[PBEsol] Ru₂VTa in P4/mmm, #123, (110) slab, 10.3 Å film: density of states N(E) averaged over approximately E_F ± 0.2 eV = 1.062 states/eV per atom
[PBEsol+D3] β-cristobalite silica in I-42d, #122, Ga_Si center, under +1% of biaxial strain in the (001) plane, 1 in 8: computed largest eigenvalue gap in the neighborhood of the Fermi level = 5.971 eV, computed energy gap between occupied and unoccupied states = 0.000 eV; vs measured: undoped SiO2 (phase not stated): band gap 9.0 eV (indirect)
[r2SCAN] CSi₅ in P-6m2, #187, As_Si center (site 5 of 5), 1 in 30: substitution energy = 0.24 eV
[PBE] SnCu₃, (0001) thin film, about 8 Å thick, with Rh for the outermost Sn: work function Φ = 4.86 eV
[PBE] ordered Mg₀.₆Zn₀.₄O in C2/m, #12, (100) slab, 8.7 Å film: E_vac − E_CBM = 4.12 eV
[PBEsol] Co₉WTa₂ in R-3m, #166: volume per atom = 11.4 Å^3/atom
[PBEsol+D3(BJ)] strontiofluorite (strontium fluoride), (111) slab, 13.3 Å film: surface energy = 0.70 J m⁻²; vs measured: surface energy 0.356 J/m² (single crystal, (111) face, cleavage)
[PBEsol] MoAg in P21/m, Nb substituting for Mo, 1 in 16: density of states N(E) averaged over approximately E_F ± 0.4 eV = 0.564 states/eV per atom
[r2SCAN] half-Heusler NiYSb: a-axis lattice constant = 6.333 angstrom; vs measured: a = 6.312 Å (diffraction)
[PBEsol] Ni₃Pt₂PdGe₂Si in Pm, #6: volume per atom = 13.3 Å^3/atom
[WC] ThCr2Si2-type SrCo2P2 in I4/mmm, (101) surface, 3.5 Å film: work function Φ = 4.27 eV
[GLLB-SC] Cd₂BaP₂ in P-3m1, #164: computed E_g = 1.38 eV; vs measured: band gap 1.46 eV (powder, photoluminescence)
[PBE] ordered Al₀.₅InGa₀.₅O₃ in R3, #146 (remark: doubtful: it includes the strain energy of another functional's geometry): E_f = -1.87 eV atom⁻¹
[PBE+D3(BJ)] claudetite (arsenic trioxide), isolated sheet, 2 layers: average nearest-neighbor distance = 1.812 angstrom, thickness between the outermost atoms = 10.41 angstrom, average interlayer distance d = 6.465 angstrom
[PBE] HfPtGe2 in Pmn21, (100) surface, 3.8 Å film: ionization potential = 4.15 eV
[PBE] L1₁-ordered CuPt, Pt_Cu⁰ center, 32-atom cell, Pt-rich: defect formation enthalpy ΔH_f = 0.04 eV
[PBEsol] Cu₅Ni in Cmmm, #65, (010) slab, 15.9 Å film: surface energy = 1.82 J m⁻²
[LDA] ZrTiCN in P4mm, #99: density of states N(E) averaged over approximately E_F ± 0.4 eV = 0.267 states/eV per atom
[PBEsol] tetrataenite (FeNi), (110) slab, 5.2 Å film: surface energy = 2.74 J m⁻²
[PBE] CdI2-type iron(II) bromide in P-3m1, #164, isolated sheet, 2 layers: work function Φ = 4.93 eV
[r2SCAN+rVV10] InNiTh in P-62m, #189, (10-10) slab, 12.5 Å film (remark: doubtful: it includes the strain energy of another functional's geometry): surface energy = 1.71 J m⁻²
[r2SCAN] ThCr2Si2-type Pd₂LaAs₂, Au_Pd center, 1 in 10: a-axis lattice constant = 4.332 angstrom, c-axis length = 10.54 angstrom, average bond length at the dopant site (4 nearest neighbors) = 2.639 angstrom, volumetric strain based on volume per atom = 1.105 %
[LDA] YLi₂ in Fd-3m, #227, Oᵢ⁰ center, 24-atom cell, Y-rich: defect formation enthalpy ΔH_f = -6.31 eV
[rev-vdW-DF2] ordered GeS₀.₅Se₀.₅ in Pmc2₁, #26: a-axis lattice constant = 3.791 angstrom, cell parameter along the b axis = 4.333 angstrom, c-axis length = 10.78 angstrom, D_calc = 4.806 g/cm^3, average nearest-neighbor distance = 2.488 angstrom, mean bond length at the Se site for 3-fold coordination = 2.596 angstrom